Simulation summary

With DFT-PBEsol, we obtain for lanthanum vanadium trioxide (Pm-3m, cubic) a cell volume per atom of 11 Å^3/atom. In the lab, it shows a volume of 11.96 Å³/atom (diffraction). Calculations on In2CN (P4/mmm, tetragonal) with DFT-PBE yield a mass density of 7.827 g/cm^3, an average distance from each atom to its closest neighbor of 2.382 Å, a lattice parameter along the a axis of 3.368 Å, a c of 4.780 Å and a mean bond length between the In site and its 6 nearest neighbours of 2.385 Å. Calculations on ZrSi5C6 (P3m1) with optB88-vdW (remark: doubtful: it includes the strain energy of another functional's geometry) yield an enthalpy of formation of -0.2 eV/atom. With DFT-PBE, we obtain for Al5P3As2 (R3m) a directionally averaged hole effective mass (harmonic mean) of 0.302 m_0, a Hill-averaged shear modulus G_H of 44.02 GPa, a Young's modulus (Voigt–Reuss–Hill average) of 110.7 GPa, an elastic stiffness c11 of 143.0 GPa and an elastic stiffness c12 of 47.13 GPa.